Hg3Zn5Se8 [P3m1] | PET-OMat-S (machine-learned potential) | minimum optical phonon frequency ω_min at the Γ point (imaginary modes negative) 17.21 1/cm
Hf2Zr3TiN6 (hafnium zirconium titanium nitride) [Cm], +0.5% biaxial strain parallel to (001) | DFT-PBEsol | atomic volume 11.4 A^3/atom
Ca3BN3 [P4/mmm], +1.5% uniaxial strain along [100] | HSE06@PBE | computed Eg 1.55 eV
CdHgBr4 [P-4m2], +0.75% biaxial strain in the (001) plane | PBE+D3(BJ) | computed Eg 1.69 eV
B1 C1 Fe1 [P6_3mc], (11-20) in-plane biaxial strain of +1%, no out-of-plane cell relaxation | DFT-PBE | total magnetic moment per atom 0.89 μ_B/atom
half-Heusler HfNiSi, -3% biaxial strain parallel to (001) | DFT-r2SCAN | computed Eg 0.78 eV
Nb1 S3 Te1 W1 [P3m1] | PBE+D3(BJ) | atomic volume 19.2 A^3/atom
D022 VPd3 [I4/mmm], +1.2% biaxial strain parallel to (001) | DFT-PBEsol | total magnetic moment per atom 0.09 μ_B/atom
As1 Nb4 P3 [Pmm2], +2% biaxial strain parallel to (001) | DFT-PBEsol | atomic volume 16.3 A^3/atom
Cd1 Pb3 S1 Se3 [R3m], (0001) in-plane biaxial strain of +2%, no out-of-plane cell relaxation | DFT-PBEsol | average distance from each atom to its closest neighbor 2.970 Å | min. Cd–1NN distance 2.891 Å | maximum distance from Cd to its first-shell neighbors 2.891 Å
NdAlGe (neodymium aluminum germanide) [I4_1md] | PET-OMat-S (machine-learned potential) | formation energy per atom -0.68 eV per atom
WMoSe4, sheet | DFT-HSE06 | valence band maximum below the vacuum level 5.62 eV
Mg1 Pb2 Se2 Te1 [Imm2], +1.5% biaxial strain parallel to (010) | DFT-PBEsol | maximum distance from Pb to its first-shell neighbors 3.295 Å | εzz (z normal to the (010) plane) -0.333 %
cubic perovskite cesium tin iodide, uniaxial strain ∥ [001]: -1% | DFT-r2SCAN | atomic volume 48.3 A^3/atom; vs experimental value: unstrained CsSnI3 (Pnma): volume 43.59 Å³/atom (300 K, diffraction)
Ti3CrMo2N6 [P-6], +1.5% biaxial strain in the (0001) plane, other dimensions held | RPBE | electronic density of states near the Fermi level (within about 0.4 eV) 0.304 states/eV per atom | electron spin polarization in an energy window around EF 34.63 % | largest on-site spin moment 0.928 μ_B
VW2MoSi8 [P4/mmm] | DFT (LDA) | formation energy per atom -0.49 eV per atom